Computed values

Na<sub>2</sub>NiSbF<sub>7</sub> (space group Imma) by PBE+U -> largest spin moment on one atom 1.830 μB
Sr<sub>2</sub>WMoO<sub>6</sub> (space group Fm-3m) by LDA+U -> density of states within about 0.2 eV of the Fermi level 0.166 states/eV per atom, largest spin moment on one atom 2.236 μB
Al<sub>2</sub>AsSb (space group R3m), -1.5% isotropic strain within the (0001) plane by PBEsol0 -> calculated smallest direct gap 1.893 eV
hexagonal yttrium oxide (space group P-3m1), +2% (10-10) biaxial strain, out-of-plane dimension fixed by GGA-PBEsol (remark: without LO-TO splitting) -> top optical phonon 480 cm-1; vs expt.: unstrained Y2O3 (Ia-3): highest zone-centre phonon = 592 cm⁻¹ (powder, Raman)
ZrW<sub>2</sub> (space group Fd-3m), +2.4% axial strain in the [111] direction by GGA-PBEsol -> calculated band gap 0.00 eV; vs expt.: unstrained ZrW2 (Fd-3m): band gap = 0 eV (a metal, no gap)
cubic potassium hexachlorostannate (space group Fm-3m) by MS2 -> mean electron mass 0.48 m_e
1T-HfS2 (space group P-3m1), -3.6% biaxial strain in the (0001) plane by PBE+D3(BJ) -> lattice constant a 3.469 Å, lattice constant c 5.824 Å, density 6.639 g/cm³, mean distance to the nearest neighbour 2.509 Å, shortest distance from Hf to its first shell of neighbours 2.509 Å, longest distance from Hf to its first shell of neighbours 2.509 Å; vs expt.: unstrained HfS2 (hexagonal, P-3m1): density = 6.03 g/cm³ (theoretical density); unstrained HfS2 (octahedral coordination, P-3m1): a = 3.635, c = 5.837 Å
Cs<sub>2</sub>CuInI<sub>6</sub> (space group Fm-3m) by GGA-PBE -> density 4.893 g/cm³, mean distance to the nearest neighbour 3.142 Å, lattice constant a 11.78 Å, mean distance from the In site to its 6 nearest neighbours 3.027 Å
Sc<sub>2</sub>InGaO<sub>6</sub> (space group R3), +1% isotropic strain within the (0001) plane by LDA -> calculated band gap 3.22 eV
CoFe (space group P4/nmm) by r²SCAN -> net moment 2.21 μB/atom; vs expt.: CoFe (Pm-3m): saturation moment per atom = 2.5 μB (0 K)
SnGe (space group F-43m) by GFN1-xTB (tight binding) -> shear modulus (Hill average) 22.66 GPa, Young's modulus (Hill average) 60.91 GPa, elastic constant C11 86.38 GPa, elastic constant C12 54.31 GPa, elastic constant C44 28.57 GPa
CdI2-type magnesium iodide (space group P-3m1), +1% isotropic strain within the (0001) plane by LDA -> volume 31.8 Å³/atom; vs expt.: unstrained MgI2 (P-3m1): volume = 34.18 Å³/atom (150 K, diffraction)
BaGd2PbO5 (space group P4/mbm) by PBE+U -> lattice constant a 6.823 Å, lattice constant c 6.507 Å
Hf3ZrO8 (space group Amm2), +0.8% biaxial strain in the (001) plane by GGA-PBE -> volume 11.4 Å³/atom
K<sub>5</sub>CuSe<sub>3</sub> (space group P-62m), +1.5% (0001) biaxial strain, out-of-plane dimension fixed by PET-OMat-S (machine-learned potential) -> energy relative to the unstrained cell 2.287 meV/atom, mean in-plane stress, positive in tension 0.642 GPa
Cd<sub>2</sub>SSe (space group P4/mmm), under 8 GPa pressure by GGA-PBEsol -> density of states within about 0.2 eV of the Fermi level 0.116 states/eV per atom